First-principles data

With DFT-PBE, we obtain for ZrSiC2 (space group #160) (-0.8% uniaxial strain along [0001]) a V/N of 13.3 Å3/atom.

Calculations on HfSiC2 (space group #156) (P3m1 order with 25% unlike pairs) with optB88-vdW yield a V/N of 13.1 Å3/atom.

With PET-OMat-S (machine-learned potential), we obtain for InGa3Sb4 (space group I-42m) (I-42m order) a V/N of 31.6 Å3/atom.

With PET-OMat-S (machine-learned potential), we obtain for Pd5In3 (space group #55) (-0.5% biaxial strain in the (010) plane) a V/N of 17.1 Å3/atom. Experimentally, unstrained Pd5In3 (Pbam) has a volume of 16.35 Å³/atom (diffraction).

Calculations on Ta3Sb2 (space group #166) with r²SCAN+rVV10 yield a V/N of 21.1 Å3/atom.

With PET-MAD-S 1.6 (machine-learned potential), we obtain for Ta3AlC2 (space group #194) a V/N of 13.2 Å3/atom. Measurements on it find a volume of 13.32 Å³/atom (293 K, diffraction).

Calculations on HfPtS2Se2 (space group #164) with PBE+D3(BJ) yield a V/N of 20.7 Å3/atom.

With MACE-MPA-0+D3(BJ) (machine-learned potential), we obtain for YIn2Cu3O6 (space group C2/m) a V/N of 14.6 Å3/atom.